Ga2PAs (space group P3m1), P3m1 order with 17% unlike pairs; GFN1-xTB (tight binding); average volume per atom 23.2 Å^3/atom
TiMo4Cr3N8 (space group #156), biaxially strained by -3% in the (0001) plane; PBEsol; average volume per atom 8.7 Å^3/atom
In2Ga2Se3Te (space group #156), biaxially strained by +0.5% in the (0001) plane; PBE+D3(BJ); average volume per atom 28.5 Å^3/atom
cubic trilithium bismuthide (space group #225); PBE; average volume per atom 19.5 Å^3/atom
CaCu5-type LaCo5, biaxially strained by -0.8% in the (11-20) plane; PET-OMat-S (machine-learned potential); average volume per atom 14.4 Å^3/atom [experiment: unstrained LaCo5 (P6/mmm): volume 14.96 Å³/atom (diffraction)]
InGaSeTe (space group #164); LDA; average volume per atom 29.0 Å^3/atom
tetragonal Mo5Si3 (space group I4/mcm), +1.5% biaxial strain in the (110) plane; PET-OMat-S (machine-learned potential); average volume per atom 14.7 Å^3/atom [experiment: unstrained Mo5Si3 (I4/mcm): volume 14.17 Å³/atom (diffraction)]
anhydrite II (anhydrous calcium sulfate), ε_[100] = -1.6%, uniaxial; LDA; average volume per atom 12.1 Å^3/atom [experiment: unstrained CaSO4 (Cmcm): volume 12.73 Å³/atom (diffraction)]